{"compound": "SrGaSiH", "space_group": "P3m1", "system": "ε_biax = +1.2% in the (0001) plane", "method": "PET-OMat-S (machine-learned potential)", "volume [Å³/atom]": 19.3, "experiment": "unstrained SrGaSiH (P3m1): volume 19.00 Å³/atom (diffraction)"}
{"compound": "rock salt zirconium(IV) carbide", "space_group": "Fm-3m", "method": "DFT-PBEsol", "remark": "without LO-TO splitting", "highest optical phonon frequency at Γ [cm⁻¹]": 440, "experiment": "zone-centre TO phonon 13 THz (zone-centre optical mode, TO and LO not distinguished)"}
{"compound": "hexagonal close-packed rhenium", "system": "ε_biax = +1.2% in the (0001) plane", "method": "DFT-PBEsol", "ρ0λ along c [10⁻¹⁶ Ω m²]": 4.550, "strain-induced change in total energy [meV per atom]": 9.808, "mean in-plane normal stress in the tension-positive convention [GPa]": 8.370}
{"compound": "tantalum carbide TaC2", "space_group": "P6/mmm", "method": "DFT-PBEsol", "density of states within about 0.2 eV of the Fermi energy [states/eV per atom]": 0.450, "average band velocity magnitude at EF [10⁵ m/s]": 7.782, "isotropically averaged Drude plasma energy [eV]": 10.27, "ab-plane unscreened plasma frequency [eV]": 10.28, "c-axis Drude plasma frequency [eV]": 10.26, "product of resistivity and electron mean free path, averaged over directions [10⁻¹⁶ Ω m²]": 4.271}
{"compound": "rock salt hafnium(IV) carbide", "system": "ε_biax = +1% in the (001) plane", "method": "DFT (LDA)", "density of states within about 0.2 eV of the Fermi energy [states/eV per atom]": 0.147, "isotropically averaged Drude plasma energy [eV]": 3.461, "ab-plane unscreened plasma frequency [eV]": 3.486, "c-axis Drude plasma frequency [eV]": 3.408, "product of resistivity and electron mean free path, averaged over directions [10⁻¹⁶ Ω m²]": 27.95, "(ρλ)_ab [10⁻¹⁶ Ω m²]": 27.39}
{"compound": "Al3PAs2", "space_group": "P3m1", "method": "DFT (LDA)", "hole effective mass mh* harmonically averaged over directions [mₑ]": 0.269}
{"compound": "L12 PtCu3", "system": "P = 9 GPa", "method": "PW91", "remark": "doubtful", "density of states within about 0.2 eV of the Fermi energy [states/eV per atom]": 0.429, "average band velocity magnitude at EF [10⁵ m/s]": 5.527}
{"compound": "face-centered cubic titanium", "method": "DFT-r2SCAN", "volume [Å³/atom]": 17.4, "experiment": "Ti (P63/mmc): volume 17.66 Å³/atom (diffraction)"}
{"compound": "rock salt baria", "space_group": "Fm-3m", "method": "PET-OMAD-S (machine-learned potential)", "compression modulus [GPa]": 73, "experiment": "bulk modulus 74.06 GPa (298 K, isothermal)"}
{"compound": "Ba2GeO4", "space_group": "I4/mmm", "method": "AM05", "volume [Å³/atom]": 14.7}
{"compound": "TaTiAl6 intermetallic", "space_group": "Cmmm", "method": "DFT-PBEsol", "density of states within about 0.4 eV of the Fermi energy [states/eV per atom]": 0.316, "Voigt–Reuss–Hill shear modulus [GPa]": 103.6, "aggregate Young's modulus Y (VRH) [GPa]": 243.7, "largest normal-mode wavenumber at the simulation cell's Brillouin-zone center [cm⁻¹]": 386.7, "TiAl3–TaAl3 mixing energy (I4/mmm endmembers as reference) [meV per atom]": -6.050, "Poisson's ratio from the Hill-averaged bulk and shear moduli": 0.177}
{"compound": "cubic perovskite caesium calcium chloride", "space_group": "Pm-3m", "method": "DFT-r2SCAN", "theoretical density [g/cm^3]": 2.924, "average distance from each atom to its closest neighbor [Å]": 2.931, "length of lattice vector a [Å]": 5.414, "average of the 2 shortest interatomic distances from the Cl site [Å]": 2.707, "experiment": "density 2.9 g/cm³, a = 5.396 Å (perovskite)"}